DFT results

SnGe4Se6 (space group C2/m, monoclinic) by r2SCAN -> DOS within ~0.4 eV of EF 0.254 states/eV per atom, highest Gamma-point phonon wavenumber of the calculated cell 205.2 cm^-1, enthalpy of mixing ΔH_mix from the C2/m end members Sn5Se6 and Ge5Se6 -13.11 meV/atom
ordered In0.4Al0.6As0.4Sb0.6 (space group R3m, rhombohedral) by LDA -> cell volume per atom 28.0 Å^3/atom
LaTe2 (space group Pmmn, orthorhombic) by r2SCAN -> cell volume per atom 32.3 Å^3/atom [experiment: LaTe2 (P4/nmm): volume = 31.74 Å³/atom (diffraction)]
Ba2Ag (space group P-3m1, trigonal) by LDA -> cell volume per atom 45.8 Å^3/atom
TiRuCoGa (space group F-43m), at 2 GPa by HISS (remark: without LO-TO splitting) -> highest-frequency Γ mode without LO–TO splitting 292 cm^-1
SrPbF6 (space group P312, trigonal) by MS2 -> calculated direct gap Eg,dir 4.429 eV
Fr2PIBr4 (space group I4mm, tetragonal) by MS0 -> E_f -1.13 eV per atom
Ba2AuO2Cl (space group R-3m, rhombohedral), -1% equibiaxial strain in (11-20) by r2SCAN -> lowest Γ-point phonon frequency excluding acoustic modes (imaginary reported as negative) 44.13 cm^-1, direction-averaged optical dielectric constant 3.501, n_avg (long-wavelength limit, mean over directions) 1.871